{"compound": "rhombohedral Ga2InO6Sc", "space_group": "R3", "system": "ordered, space group R3, 50% unlike pairs", "method": "DFT (LDA)", "theoretical bandgap [eV]": 2.70}
{"compound": "tetragonal IScSe2Sn", "space_group": "I-4m2", "system": "under uniaxial strain of +3% in the [001] direction, other dimensions fixed", "method": "revPBE", "theoretical bandgap [eV]": 0.80}
{"compound": "tetragonal AlIrRuTi", "space_group": "P4mm", "system": "(110) in-plane biaxial strain of +3.6%, no out-of-plane cell relaxation", "method": "hybrid DFT (HSE06)", "theoretical bandgap [eV]": 0.00}
{"compound": "WMoSe4", "space_group": "P-6m2", "method": "GW (G0W0 from PBE)", "theoretical bandgap [eV]": 1.17, "measured": "Mo0.5W0.5Se2 (monolayer, P63/mmc): optical gap = 1.57 eV (monolayer, 300 K, photoluminescence)"}
{"compound": "tetragonal BrCa2ClH2", "space_group": "P4mm", "system": "biaxial ε∥ = -3%, (001) plane", "method": "PBE+D3(BJ)", "theoretical bandgap [eV]": 3.90}
{"compound": "monoclinic Ag2In4LiNaS8", "space_group": "C2", "method": "HSE06@PBE", "theoretical bandgap [eV]": 2.20}
{"compound": "tetragonal AlFe2Rh", "space_group": "P4/mmm", "method": "DFT-PBE", "theoretical bandgap [eV]": 0.00}
{"compound": "GaS2Tl", "system": "isolated sheet", "method": "DFT-PBEsol", "theoretical bandgap [eV]": 1.24}
{"compound": "Pb2SnTiO6", "space_group": "P4mm", "system": "-1.5% biaxial strain in the (001) plane", "method": "HSEsol", "theoretical bandgap [eV]": 3.07}
{"compound": "trigonal ordered Sb0.5As1.5Ga", "space_group": "P3m1", "method": "DFT (LDA)", "theoretical bandgap [eV]": 0.00}
{"compound": "rhombohedral S3SbTl3", "space_group": "R3m", "system": "strained +2.25% in shear between [0001] and [1-100]", "method": "DFT-PBEsol", "remark": "doubtful: the k-points may have missed a band edge, or a crossing of bands", "theoretical bandgap [eV]": 1.07, "measured": "unstrained S3SbTl3 (R3m): band gap = 1.48 eV (direct)"}
{"compound": "zinc-blende BP", "method": "revPBE+D3(BJ)", "theoretical bandgap [eV]": 1.33, "measured": "band gap = 2.0 eV (adamantine, 300 K)"}
{"compound": "monoclinic HfN4Si2", "space_group": "Pm", "method": "HSE06@PBE", "theoretical bandgap [eV]": 3.79}
{"compound": "BaAl2TiO6", "space_group": "P4/mmm", "method": "DFT-PBEsol", "theoretical bandgap [eV]": 0.41}
{"compound": "rhombohedral AlGaO3", "space_group": "R32", "system": "biaxial ε∥ = -3.6%, (10-10) plane", "method": "HSE06@PBE", "theoretical bandgap [eV]": 5.79, "measured": "AlGaO3 (alloy, R-3c): band gap = 6.45 eV (film, XPS energy-loss onset)"}
{"compound": "tetragonal Cu2GaInSe4", "space_group": "I-4", "method": "PBE0", "theoretical bandgap [eV]": 1.69}
{"compound": "monoclinic As2O2WZr", "space_group": "Cm", "method": "DFT-PBE", "theoretical bandgap [eV]": 0.00}
{"compound": "trigonal GeMgO3Zn", "space_group": "P3m1", "method": "hybrid DFT (HSE06)", "theoretical bandgap [eV]": 1.14}
{"compound": "trigonal ordered Al0.5Ga0.5N", "space_group": "P3m1", "method": "DFT (LDA)", "theoretical bandgap [eV]": 3.05}
{"compound": "trigonal As2Ga2InSb", "space_group": "P3m1", "method": "mBJ", "theoretical bandgap [eV]": 0.00}
{"compound": "Cs2ClBr", "space_group": "R-3m", "method": "DFT (r2SCAN)", "theoretical bandgap [eV]": 5.06}
{"compound": "rhombohedral AgCl2Na", "space_group": "R-3m", "method": "DFT (r2SCAN)", "theoretical bandgap [eV]": 3.10}
{"compound": "orthorhombic AsGaIn2P2", "space_group": "Imm2", "method": "HSE06@PBE", "theoretical bandgap [eV]": 0.79}
{"compound": "monoclinic C4MoSi3", "space_group": "Cm", "system": "under uniaxial strain of -3% in the [001] direction, other dimensions fixed", "method": "GFN1-xTB (tight binding)", "theoretical bandgap [eV]": 0.00}
{"compound": "trigonal ordered In0.75Ga0.25Se", "space_group": "P3m1", "method": "HSE06@PBE", "theoretical bandgap [eV]": 0.95}
{"compound": "hexagonal NPt3", "space_group": "P6_322", "system": "at the lattice parameters of Ni3N", "method": "hybrid DFT (HSE06)", "theoretical bandgap [eV]": 0.00}
{"compound": "tetragonal FeMn2Ni", "space_group": "P4/mmm", "system": "biaxial ε∥ = -2.25%, (100) plane", "method": "DFT-PBEsol", "theoretical bandgap [eV]": 0.00}
{"compound": "tetragonal LiPt2Zn", "space_group": "P4/mmm", "method": "DFT (r2SCAN)", "theoretical bandgap [eV]": 0.00}
{"compound": "orthorhombic CuHgI4K", "space_group": "P222", "method": "DFT-PBE", "theoretical bandgap [eV]": 0.97}
{"compound": "trigonal B2GaN2P", "space_group": "P3m1", "method": "PBE0", "theoretical bandgap [eV]": 2.44}
{"compound": "HgZnTe2", "space_group": "R3m", "method": "r2SCAN0", "theoretical bandgap [eV]": 1.45}
{"compound": "NiGe2", "space_group": "Cmce", "system": "+2% biaxial strain in the (001) plane", "method": "DFT-PBEsol", "theoretical bandgap [eV]": 0.00}